Cl6CuFeK2 (No. 123) by AM05 => calculated band gap 0.00 eV
KLaNbO6Ru (No. 216), +1.5% strain applied along the [111] axis by GGA-PBEsol => calculated band gap 0.00 eV
AlCuPt2 (No. 123), +3% strain along [110], no Poisson relaxation by PET-OMAD-S (machine-learned potential) => energy relative to the unstrained cell 11.35 meV/atom, uniaxial stress, positive in tension 8.434 GPa
cubic BaO3Ti, (001) biaxial strain, ε = +0.75% by GGA-PBEsol => density 6.073 g/cm³, mean distance to the nearest neighbour 2.159 Å, shortest distance from Ti to its first shell of neighbours 1.981 Å, longest distance from Ti to its first shell of neighbours 2.006 Å, strain normal to the (001) plane -0.507 % [experiment: unstrained BaO3Ti (cubic, Pm-3m): density 6.02 g/cm³]
HfNi2 (Fd-3m), on the lattice of HfZn2 by GGA-PBEsol => mean distance to the nearest neighbour 2.704 Å, mean distance from the Ni site to its 6 nearest neighbours 2.556 Å
Cl4MoV (No. 10) by rev-vdW-DF2 => volume 19.1 Å³ per atom
TaNb3N4 (R-3m), at 8 GPa by GGA-PBE => volume 10.5 Å³ per atom
CoFe3Ni8 (No. 47) by MACE-MPA-0 (machine-learned potential) (remark: without LO-TO splitting) => top optical phonon 265 cm⁻¹
Al6AsP4Sb (No. 8) by PBE+D4 => hole mass (harmonic mean over directions) 0.280 m_e
GeMgO2 (No. 156) by vdW-DF-C09 (remark: doubtful: it includes the strain energy of another functional's geometry) => energy of formation -1.78 eV per atom
bcc Rb by GGA-PBEsol => volume 86.2 Å³ per atom [experiment: volume 88.70 Å³/atom (90 K, diffraction)]
FeNiO2 (No. 156), (0001) biaxial strain, ε = -1.2% by GGA-PBE => strain normal to the (0001) plane 1.004 %
AuSn2 (Pbca), +1.5% biaxial strain in the (001) plane, other dimensions held by GGA-PBE => density of states within about 0.4 eV of the Fermi level 0.410 states/eV per atom, energy relative to the unstrained cell 5.038 meV/atom, mean in-plane stress, positive in tension 2.083 GPa
ordered KCl0.5Br0.5 (No. 166), (0001) biaxial strain, ε = +1.5% by PET-OMat-S (machine-learned potential) => energy relative to the unstrained cell 1.142 meV/atom, mean in-plane stress, positive in tension 0.340 GPa
Ca3HfO9Zr2 (No. 65) by DFT-LDA (remark: doubtful: it includes the strain energy of another functional's geometry) => energy of formation -3.57 eV per atom
InGaN2 (P-4m2), -3% biaxial strain in the (001) plane by GGA-PBEsol => volume 12.9 Å³ per atom
ordered Ga0.25Al0.75N (No. 12) by GGA-PBEsol => volume 10.1 Å³ per atom
Co3Li4NiO8 (No. 166) by GGA-PBEsol => density of states within about 0.4 eV of the Fermi level 0.224 states/eV per atom, spin polarisation near the Fermi level 60.85 %
GeLi2S4Sr (No. 121), (001) biaxial strain, ε = -1.6% by PET-MAD-S 1.6 (machine-learned potential) => energy relative to the unstrained cell 2.781 meV/atom, mean in-plane stress, positive in tension -1.331 GPa
Co2PtRuSi8 (No. 160) by GGA-PBE => density of states within about 0.4 eV of the Fermi level 0.346 states/eV per atom
LiAuI4 (P21/c), +1.5% biaxial strain in the (001) plane, other dimensions held by PBE+D3(BJ) (remark: doubtful) => hole mass (harmonic mean over directions) 1.083 m_e
Ni3TeO6 (R3), -1% biaxial strain in the (0001) plane by r²SCAN => mean electron mass 0.40 electron masses
ordered SrHf0.5Ti0.5O3 (No. 25), +2% strain along [010], no Poisson relaxation by GGA-PBEsol => energy relative to the unstrained cell 4.796 meV/atom, uniaxial stress, positive in tension 6.135 GPa
matlockite-type BaClF, at p = 1 GPa by PBEsol+D3 => hole mass (harmonic mean over directions) 1.361 m_e
BaAg2ZrTe4 (Cmm2), +3% uniaxial strain along [100], other dimensions held by GGA-PBE (remark: without LO-TO splitting) => top optical phonon 227 cm⁻¹
AgLiP2Y (No. 47), +1% strain applied along the [010] axis by GGA-PBEsol => volume 16.8 Å³ per atom
CsCl-type RuSi by PET-OMat-S (machine-learned potential) => volume 12.7 Å³ per atom
Cu2NiSnS4 (I-4), -2.25% biaxial strain in the (001) plane by GGA-PBEsol => lattice constant a 5.136 Å, lattice constant c 10.99 Å, density 4.956 g/cm³, mean distance to the nearest neighbour 2.227 Å, shortest distance from Cu to its first shell of neighbours 2.250 Å, longest distance from Cu to its first shell of neighbours 2.253 Å
GeMgSr (No. 216) by GGA-PBEsol => density 3.605 g/cm³, mean distance to the nearest neighbour 3.022 Å, lattice constant a 6.980 Å, mean distance from the Sr site to its 4 nearest neighbours 3.022 Å
Ge3Pb (No. 156) by PET-MAD-S 1.6 (machine-learned potential) => volume 27.6 Å³ per atom
wurtzite CdTe (No. 186) by GGA-PBEsol => density 5.821 g/cm³, mean distance to the nearest neighbour 2.811 Å, lattice constant a 4.585 Å, lattice constant c 7.522 Å, mean distance from the Cd site to its 4 nearest neighbours 2.812 Å [experiment: density 5.9 g/cm³ (wurtzite, 300 K), a = 4.57, c = 7.47 Å (wurtzite, 298 K)]
BC3FeSc3 (No. 8) by DFT-LDA (remark: doubtful: it includes the strain energy of another functional's geometry) => energy of formation -0.52 eV per atom